| formula | space group | functional | result | lab value |
|---|---|---|---|---|
| antimony sulfobromide (SbSBr) | Pnma, No. 62 | DFT (LDA) | lattice constant a 7.999 Å; lattice constant b 3.882 Å; lattice constant c 9.557 Å | a = 8.178, b = 3.934, c = 9.7 Å (diffraction, on the paper's own axes) |
| inverse spinel nickel ferrite | Imma, No. 74 | BEEF-vdW | lattice constant a 5.949 Å; lattice constant b 5.968 Å; lattice constant c 8.360 Å | - |
| t-zirconia | - | HSE06+D3 | lattice constant a 3.564 Å; lattice constant c 5.133 Å | a = 3.599, c = 5.159 Å (powder X-ray diffraction) |
| ZnIn2Te4 | I-4 | RPBE | lattice constant a 6.378 Å; lattice constant c 12.869 Å | a = 6.122, c = 12.24 Å (defect chalcopyrite, 298 K) |
| perovskite holmium cobaltite | - | rev-vdW-DF2 | lattice constant a 5.470 Å; lattice constant b 7.327 Å; lattice constant c 5.081 Å | a = 5.416, b = 7.375, c = 5.144 Å (diffraction, on the paper's own axes) |
| cubic perovskite potassium zinc fluoride | - | revTPSS | lattice constant a 4.085 Å | a = 4.05 Å |
| strontium gallate (SrGa$_2$O$_4$) | P2$_1$/c, No. 14 | B3LYP | lattice constant a 8.479 Å; lattice constant b 9.112 Å; lattice constant c 10.823 Å; cell angle β 94.21 degrees | - |
| PdPb$_2$ | I4/mcm, No. 140 | DFT (r2SCAN) | lattice constant a 6.928 Å; lattice constant c 5.908 Å | a = 6.865, c = 5.844 Å (diffraction) |